First-principles data

At the MACE-MPA-0 (machine-learned potential) level, PdCrO2 delafossite (+2.4% shear strain between [0001] and [1-100]) (remark: not the ground state) shows an energy relative to the unstrained cell of 0.705 meV/atom and a shear stress of 0.801 GPa.
According to SCC-DFTB (tight binding), silicon-I has a volume of 20 Å³ per atom. In experiments on it, the volume is 20.02 Å³/atom (300 K, diffraction).
At the revPBE level, zinc blende Sn0.5Ge0.5 (remark: doubtful) shows a density of states within about 0.2 eV of the Fermi level of 0.049 states/eV per atom.
According to MACE-MPA-0 (machine-learned potential), monoclinic potassium metagermanate (K2GeO3) (space group C2/c, monoclinic) has a lowest optical phonon at the zone centre (negative if imaginary) of -79.96 cm⁻¹.